Simulation summary

Crystal  Symmetry  Case  observed  Functional  Remark  Result
VSb2  #140  -  a = 6.55, c = 5.63 Å (CuAl2 type)  r²SCAN  -  density 8.132 g cm⁻³; average distance from each atom to its closest neighbor 2.826 Å; unit-cell edge length a 6.567 Å; length of lattice vector c 5.577 Å; mean V-site bond distance (CN = 10) 2.834 Å
NaScAg2Cl6  #146  (0001) plane strained biaxially by +0.75%  -  LDA  -  volume per atom 22.2 Å3/atom
Cd3ZnTe4  #215  -  -  r²SCAN  -  lowest optical phonon frequency at Γ (imaginary shown as negative) 36.27 cm⁻¹; direction-averaged lattice contribution to the thermal conductivity at 300 K 5.190 W/m-K; κl,avg (300 K, no isotope scattering) 5.274 W/m-K
CaAl2O4  #11  (001) plane strained biaxially by +0.8%  -  r2SCAN+rVV10  -  calculated energy gap 5.77 eV
NaCa2AsO  #123  -  -  PBEsol  -  elastic stiffness coefficient c13 19.99 GPa; elastic stiffness coefficient c33 132.9 GPa; elastic stiffness coefficient c44 40.88 GPa; isotropic Poisson ratio (VRH) 0.190; aggregate compressional wave velocity VP 6.152 km s⁻¹; polycrystalline shear wave velocity 3.808 km s⁻¹
HfSnS4  P3m1  +4.5% uniaxial strain along [1-100]  -  r2SCAN+D3(BJ)  -  volume per atom 23.4 Å3/atom
ZnGePSb  #9  -  -  CAM-B3LYP  -  Debye temperature derived from elastic moduli 349.8 K
Zr2PbGeS6Se2  #8  -  -  PET-OMat-S+D3(BJ) (machine-learned potential)  doubtful: the cell and its end members may not have kept one structure  formation energy referenced to the Cmc21 phases of ZrGeS3Se and ZrPbS3Se 12.06 meV per atom
In2Ga5P7  R3m  -  -  PBEsol  doubtful  average high-frequency dielectric constant 11.00; direction-averaged lattice contribution to the thermal conductivity at 300 K 34.00 W/m-K; κL (⊥ c, 300 K) 40.09 W/m-K; lattice thermal conductivity κL along c at 300 K 21.83 W/m-K; κl,avg (300 K, no isotope scattering) 35.46 W/m-K; direction-averaged n(0) 3.317
Ag7In  #225  -  -  PET-MAD-S 1.6 (machine-learned potential)  -  volume per atom 18.0 Å3/atom
NaCd2AlSe4  #82  at 2 GPa  -  PBEsol  -  static k value 8.8
SnO2  #1  -  SnO2 (P42/mnm): band gap = 3.6 eV (n-type)  HSE06  -  calculated minimum vertical band gap 4.079 eV
MgO  #221  -  MgO (Fm-3m): band gap = 7.67 eV (ground-state structure, not zinc-blende; at Γ)  GW (G0W0 from r2SCAN)  -  calculated minimum vertical band gap 6.116 eV
Ga4PAsSb2  #160  at 1.5 GPa  -  r²SCAN  -  volume per atom 24.5 Å3/atom
VWTaRu  #216  -  -  LDA  -  lowest optical phonon frequency at Γ (imaginary shown as negative) 172.7 cm⁻¹
ZnSnF6  #148  -  volume = 13.55 Å³/atom (diffraction)  PBEsol  -  volume per atom 13.7 Å3/atom